Computed values

## orthorhombic PbZrO₃ (lead zirconate) (space group Amm2), +1.5% strain applied along the [010] axis
PBEsol results
average volume per atom: 14.5 Å³/atom
expt.: unstrained PbZrO3 (Amm2): volume = 14.36 Å³/atom (diffraction)

## SbTaBi2Cl2 (space group P-6m2)
r2SCAN results
density of states within about 0.2 eV of the Fermi energy: 0.416 states/eV per atom